First-principles data

B2 RhGa (Pm-3m)
functional: LAK
energy of formation: -0.70 eV per atom
expt.: formation enthalpy = -146.4 kJ/mol (powder, high-temperature direct synthesis calorimetry)

Heusler Co2MnSi (Fm-3m)
functional: HSE06
spin moment of Co: 1.11 μB
spin moment of Mn: 3.42 μB
expt.: ordered moment = 0.75 μB (Heusler, for Co), ordered moment = 3.57 μB (Heusler, for Mn)

AlCl3 (C2/m)
functional: r²SCAN+rVV10
lattice constant a: 5.924 Å
lattice constant b: 10.254 Å
lattice constant c: 6.120 Å
cell angle β: 108.36 degrees
expt.: a = 5.914, b = 10.234, c = 6.148 Å (diffraction structure refinement, on the paper's own axes)

LiIn (Fd-3m)
functional: r²SCAN+rVV10
longitudinal speed of sound: 3.66 km/s
transverse speed of sound: 2.01 km/s
Debye temperature: 235 K